{"compound": "Al6P3AsSb2", "space_group": "P3m1", "system": "+0.5% uniaxial strain along [0001]", "method": "revTPSS", "energy relative to the unstrained cell [meV/atom]": 0.236, "uniaxial stress, positive in tension [GPa]": 0.657}
{"compound": "BaNa4P2", "space_group": "R-3m, No. 166", "system": "on the lattice of Na4BaAs2", "method": "GW (G₀W₀@HSE06)", "calculated band gap [eV]": 1.47}
{"compound": "Ga5InSb6", "space_group": "Pmm2, No. 25", "method": "PET-OMat-S (machine-learned potential)", "bulk modulus [GPa]": 41}
{"compound": "MgHf3N4", "space_group": "Pm-3m", "method": "DFT-LDA", "formation energy [eV/atom]": -2.06}
{"compound": "KHI2", "space_group": "C2/c", "method": "LAK", "remark": "doubtful: it includes the strain energy of another functional's geometry", "formation energy [eV/atom]": -0.93}
{"compound": "AuNb2V", "space_group": "Ama2, No. 40", "system": "on the lattice of Nb2VRh", "method": "r2SCAN meta-GGA", "density of states within about 0.2 eV of the Fermi level [states/eV per atom]": 0.887, "spin polarisation near the Fermi level [%]": 33.97, "largest spin moment on one atom [μB]": 1.174}
{"compound": "RbReCl6", "space_group": "R-3", "system": "+0.5% biaxial strain in the (10-10) plane", "method": "r2SCAN meta-GGA", "density of states within about 0.2 eV of the Fermi level [states/eV per atom]": 0.530, "spin polarisation near the Fermi level [%]": 100, "largest spin moment on one atom [μB]": 1.414, "energy relative to the unstrained cell [meV/atom]": 0.106, "mean in-plane stress, positive in tension [GPa]": 0.120}
{"compound": "KSTl", "space_group": "P21/m, No. 11", "method": "r2SCAN meta-GGA", "remark": "without LO-TO splitting", "highest zone-center phonon [cm-1]": 207}
{"compound": "AsIn7P6", "space_group": "R3m, No. 160", "method": "r2SCAN meta-GGA", "lowest optical phonon at the zone centre (negative if imaginary) [cm⁻¹]": 29.78, "mean lattice thermal conductivity at 300 K [W/(m K)]": 35.00, "lattice thermal conductivity across the c axis at 300 K [W/(m K)]": 36.69, "lattice thermal conductivity along the c axis at 300 K [W/(m K)]": 31.63, "mean lattice thermal conductivity at 300 K with a single isotope of each element [W/(m K)]": 35.17}
{"compound": "Cs4Na2Li2TeSe3", "space_group": "Fmm2", "method": "GGA-PBEsol", "volume [Å³/atom]": 32.1}
{"compound": "hexagonal close-packed ruthenium metal", "method": "vdW-DF-cx", "volume [Å³/atom]": 13.5, "measured": "volume 13.55 Å³/atom (diffraction)"}
{"compound": "Heusler AlCo2Ti", "space_group": "Fm-3m, No. 225", "system": "+2% uniaxial strain along [110]", "method": "EAM (force field)", "remark": "doubtful", "lowest optical phonon at the zone centre (negative if imaginary) [cm⁻¹]": 167.7}
{"compound": "V2ZnZr3", "space_group": "P4/mmm, No. 123", "method": "BEEF-vdW", "remark": "not the ground state; doubtful", "lowest optical phonon at the zone centre (negative if imaginary) [cm⁻¹]": 82.90}
{"compound": "Pt2Mo-type Ni2V", "space_group": "Immm, No. 71", "method": "r2SCAN meta-GGA", "lowest optical phonon at the zone centre (negative if imaginary) [cm⁻¹]": 189.3}
{"compound": "GePdSe4", "space_group": "P2/m, No. 10", "method": "HSE06+D3(BJ)", "lowest optical phonon at the zone centre (negative if imaginary) [cm⁻¹]": 90.55}
{"compound": "RbZn4P2As", "space_group": "P4/mmm", "method": "r2SCAN+SOC", "hole mass (harmonic mean over directions) [m_e]": 0.322}
{"compound": "AuBaGe2Zn", "space_group": "I4mm, No. 107", "method": "DFT-LDA", "formation energy [eV/atom]": -0.48}
{"compound": "thallous selenide", "space_group": "P-3m1, No. 164", "method": "r2SCAN meta-GGA", "lowest optical phonon at the zone centre (negative if imaginary) [cm⁻¹]": 48.22}
{"compound": "As4Se3", "space_group": "R-3m", "system": "at 1.5 GPa", "method": "rVV10", "calculated band gap [eV]": 0.00}
{"compound": "rock-salt SnSe", "space_group": "Fm-3m", "method": "r2SCAN meta-GGA", "shear modulus (Hill average) [GPa]": 31.01, "Young's modulus (Hill average) [GPa]": 78.36, "elastic constant C11 [GPa]": 136.9, "elastic constant C12 [GPa]": 14.34, "elastic constant C44 [GPa]": 18.93, "Poisson's ratio (Hill average)": 0.263, "measured": "SnSe (Pnma): Young's modulus 26.4 GPa (ultrasonic pulse echo), Poisson's ratio 0.37 (ultrasonic pulse echo); SnSe (α, Pnma): shear modulus 16 GPa"}
{"compound": "Ag2CaSe2", "space_group": "P-3m1, No. 164", "method": "PET-OMAD-S (machine-learned potential)", "remark": "without LO-TO splitting", "highest zone-center phonon [cm-1]": 187}
{"compound": "NbTaMo4", "space_group": "Cmmm", "system": "+3% shear strain between [100] and [001]", "method": "r2SCAN meta-GGA", "lowest optical phonon at the zone centre (negative if imaginary) [cm⁻¹]": 159.4}
{"compound": "dolomite (C2CaMgO6)", "system": "+1.5% uniaxial strain along [0001]", "method": "PET-OMAD-S (machine-learned potential)", "mean lattice thermal conductivity at 300 K [W/(m K)]": 5.785, "lattice thermal conductivity across the c axis at 300 K [W/(m K)]": 5.974, "lattice thermal conductivity along the c axis at 300 K [W/(m K)]": 5.408, "mean lattice thermal conductivity at 300 K with a single isotope of each element [W/(m K)]": 5.817, "measured": "unstrained C2CaMgO6 (dolomite, R-3): thermal conductivity 5.51 W/(m K) (293 K), thermal conductivity 4.7 W/(m K) (single crystal, in the basal plane, 298 K), thermal conductivity 4.3 W/(m K) (single crystal, along c, 298 K)"}
{"compound": "Nb2Se5", "space_group": "C2/m, No. 12", "method": "r2SCAN meta-GGA", "volume [Å³/atom]": 34.4}
{"compound": "K2PtTe2", "space_group": "Cmc21, No. 36", "method": "r2SCAN+D3(BJ)-ATM", "remark": "doubtful", "hole mass (harmonic mean over directions) [m_e]": 1.646}
{"compound": "Cu4GeS6Sn", "space_group": "Cm, No. 8", "system": "+3% biaxial strain in the (100) plane, other dimensions held", "method": "r2SCAN meta-GGA", "energy relative to the unstrained cell [meV/atom]": 18.58, "mean in-plane stress, positive in tension [GPa]": 4.818}
{"compound": "Si2Ti3", "space_group": "P4/mbm, No. 127", "method": "GGA-PBEsol", "volume [Å³/atom]": 14.8}
{"compound": "AgBaMg2Zn", "space_group": "I4mm, No. 107", "method": "GGA-PBEsol", "bulk modulus [GPa]": 38}
{"compound": "Cl2FOP", "space_group": "P21/c, No. 14", "system": "at 2 GPa", "method": "HSE06+D3(BJ)", "remark": "without LO-TO splitting", "highest zone-center phonon [cm-1]": 1352}
{"compound": "Hf2NZr", "space_group": "Immm, No. 71", "method": "GGA-PBEsol", "volume [Å³/atom]": 17.2}
{"compound": "Na3RbAg2Bi2", "space_group": "Pm", "method": "DFT-LDA", "formation energy [eV/atom]": -0.26}
{"compound": "AgInMnTe3", "space_group": "P1, No. 1", "system": "-1.5% biaxial strain in the (100) plane", "method": "GGA-PBEsol", "magnetic moment [μB/atom]": 0.00}